Simulation summary

compound & space group & system & functional & remark & result & lab value \\
\hline
BaCu(CO3)F2 & No. 57 & - & HSE06 & - & clamped-ion dielectric permittivity ε(∞) 2.83; refractive index n 1.68; Δn 0.133; reflectance in the transparent region below the gap 0.065; electronic polarisability 9.01 Å³ per formula unit & - \\
YAg3P2S8 & No. 15 & - & r²SCAN & - & percent a-axis strain at 1% volumetric strain 0.52; percent change in lattice parameter b per 1% change in volume 0.30; axial strain ε_c (%) at a volume strain of 1% 0.22 & - \\
inverse spinel MgIn2O4 & No. 74 & at T = 300 K & r²SCAN & - & cutoff frequency for 50% of the phonon heat transport in 100 nm grains 87 cm⁻¹; cutoff frequency for 90% of the phonon heat transport in 100 nm grains 221 cm⁻¹ & - \\
AlTiO3 & No. 1 & - & r2SCAN+U & - & rms atomic displacement of aluminum per Cartesian direction at 0 K 0.043 Å; rms atomic displacement of titanium per Cartesian direction at 0 K 0.038 Å; rms atomic displacement of oxygen per Cartesian direction at 0 K 0.050 Å & - \\
CsAsOF4 & No. 14 & - & r²SCAN & - & vibrational Helmholtz energy A_vib at 50 K 59 meV/atom; vibrational Helmholtz energy A_vib at 100 K 55 meV/atom; vibrational Helmholtz energy A_vib at 200 K 39 meV/atom; vibrational Helmholtz energy A_vib at 298 K 15 meV/atom; vibrational Helmholtz energy A_vib at 600 K -94 meV/atom; vibrational Helmholtz energy A_vib at 1000 K -295 meV/atom & - \\
Ag2Sc2TiS6 & No. 162 & - & r²SCAN & - & largest phonon frequency in the Brillouin zone 389 cm⁻¹; highest LO phonon frequency at Γ 384 cm⁻¹; mean phonon frequency 195 cm⁻¹; Debye temperature from the first moment of the phonon density of states 375 K; largest phonon band gap 0 cm⁻¹; zero-point energy 36.3 meV/atom & - \\
Ag2GaAlSe4 & No. 82 & at T = 300 K & r2SCAN+rVV10 & - & cubic-to-harmonic force ratio in percent at classical thermal displacements 21; 4ph percentage of the scattering rate of heat-carrying modes 35; tunnelling contribution as a percentage of thermal conductivity 20 & - \\
CdAs2 & No. 98 & p-type carriers & PBEsol on HSE06 bands + spin-orbit coupling & Along at least one direction, the mobility isn't converged; The power factor isn't converged with the carriers' mesh of wavevectors & effective DOS at 300 K 0.95 ×10¹⁹ per cm³; modelled thermoelectric power at 1 × 10¹⁸ carriers/cm³ and 300 K 400 uV/K; modeled maximum power factor at 300 K 11 μW/(cm K²); clamped-ion dielectric permittivity ε(∞) 13.2; static dielectric constant ε_0 19.3; phonon cutoff energy 32 meV & - \\
PdSnS3 & No. 12 & n-type conduction & r2SCAN + spin-orbit coupling & - & thermopower at 600 K for a doping level of 1e+18 cm⁻³ -571 uV/K; thermopower at 600 K for a doping level of 1e+19 cm⁻³ -374 uV/K; thermopower at 600 K for a doping level of 1e+20 cm⁻³ -191 uV/K; thermopower at 600 K for a doping level of 1e+21 cm⁻³ -85 uV/K & - \\
H5As3O10 & No. 2 & - & r2SCAN+rVV10 & - & nearest-neighbour bond length d(H–O) 0.98 Å; nearest-neighbour bond length d(As–O) 1.68 Å & - \\
half-Heusler LuNiBi & F-43m & - & r2SCAN + spin-orbit coupling & The undoped crystal's own electrons and holes change the coefficient by 10 μV/K or more up to 10¹⁹ per cm³ at 300 K, up to 10²⁰ at 600 K and up to 10²⁰ at 900 K, and the second set's often at heavier doping and lower temperature too. Those values, of which some even have their sign reversed, hang on the gap, and on giving electrons and holes the same relaxation time. HSE06 gives these bands a gap of 0.09 eV & intrinsic Seebeck coefficient at 300 K 18 uV/K; intrinsic Seebeck coefficient at 600 K -8 uV/K; intrinsic Seebeck coefficient at 900 K -18 uV/K & - \\
AlO(OH) & No. 31 & at T = 300 K & r²SCAN & - & κ_L along a 40 W/(m·K); κ_lat (b axis) 22 W/(m·K); lattice thermal conductivity along [001] 25 W/(m·K) & thermal conductivity = 10.9 W/(m K) (polycrystal, 295 K, time-domain thermoreflectance) \\